Simulation summary

* Al8FeLa2 (P4/mmm): GGA-PBE density of states within about 0.4 eV of the Fermi level 0.465 states/eV per atom
* anatase HfO2, under biaxial strain of +0.5% in the (001) plane: GW (G0W0@PBEsol) theoretical smallest direct gap 6.678 eV; vs experimental value: unstrained HfO2 (monoclinic, P21/c): smallest direct gap 5.61 eV (powder, 300 K, diffuse reflectance)
* Ge2Si (Imm2), under an applied pressure of 2 GPa: Tersoff (force field) lowest optical phonon at the zone centre (negative if imaginary) 141.6 cm⁻¹
* GeTiO3 (Pm-3m): RPBE theoretical smallest direct gap 2.176 eV
* SnMgN2 (P3m1): MACE-MPA-0 (machine-learned potential) shear modulus (Hill average) 53.38 GPa, Young's modulus (Hill average) 138.9 GPa, elastic constant C11 201.4 GPa, elastic constant C12 98.30 GPa, elastic constant C13 68.05 GPa, elastic constant C33 181.7 GPa
* Zr3CN (R-3), -1% biaxial strain in the (0001) plane: PET-OMat-S (machine-learned potential) energy relative to the unstrained cell 2.980 meV/atom, mean in-plane stress, positive in tension -3.296 GPa
* InAlGe (P63/mmc), at 8 GPa: GGA-PBE volume 19.0 Å³/atom
* SnGeSi (C2/m), +1% biaxial strain in the (001) plane, other dimensions held: PBEsol+SOC theoretical band gap 0.00 eV